{"compound": "LaYCd6", "space_group": "P4/mmm, tetragonal", "method": "HSE12", "compression modulus [GPa]": 58}
{"compound": "Fr6Rb2Cu5Ag3", "space_group": "Fmmm, orthorhombic", "method": "PBEsol", "compression modulus [GPa]": 11}
{"compound": "Cu2HgSiS4", "space_group": "I-42m, tetragonal", "method": "PET-OMAD-S (machine-learned potential)", "compression modulus [GPa]": 81}
{"compound": "Sr2YAgSe4", "space_group": "P2/m", "method": "HSE06", "compression modulus [GPa]": 52}
{"compound": "CuAu3In5Sn3", "space_group": "Cm, monoclinic", "method": "MACE-MPA-0 (machine-learned potential)", "compression modulus [GPa]": 59}
{"compound": "Zr2Hf4SeS", "space_group": "Amm2, orthorhombic", "method": "HSE06", "compression modulus [GPa]": 129}
{"compound": "TiSTe", "space_group": "P2/m, monoclinic", "method": "rVV10", "compression modulus [GPa]": 36}
{"compound": "Y5SiSe4", "space_group": "I4/m, tetragonal", "method": "PBEsol", "compression modulus [GPa]": 82}
{"compound": "InVO4", "space_group": "Cmcm", "method": "MACE-MPA-0 (machine-learned potential)", "compression modulus [GPa]": 73, "lab value": "bulk modulus = 69 GPa (powder, synchrotron X-ray diffraction in a diamond-anvil cell)"}
{"compound": "Ti2Mo2N3", "space_group": "I4/mmm", "method": "PBEsol", "compression modulus [GPa]": 307}
{"compound": "BaSrTaNbO6", "space_group": "F-43m, cubic", "method": "SevenNet-l3i5 (machine-learned potential)", "compression modulus [GPa]": 170}
{"compound": "Ni4In2Sn5Bi", "space_group": "P-42m", "method": "PBEsol", "compression modulus [GPa]": 91}
{"compound": "Co3Ni5", "space_group": "Cmmm, orthorhombic", "method": "PBEsol", "compression modulus [GPa]": 236}
{"compound": "InAl4As2Sb3", "space_group": "R3m, rhombohedral", "method": "SevenNet-0 (machine-learned potential)", "compression modulus [GPa]": 50}
{"compound": "TlSbTeO6", "space_group": "P312", "method": "SevenNet-0 (machine-learned potential)", "compression modulus [GPa]": 49}
{"compound": "Fe2CoSi", "space_group": "I4/mmm, tetragonal", "method": "r²SCAN", "remark": "doubtful", "compression modulus [GPa]": 179}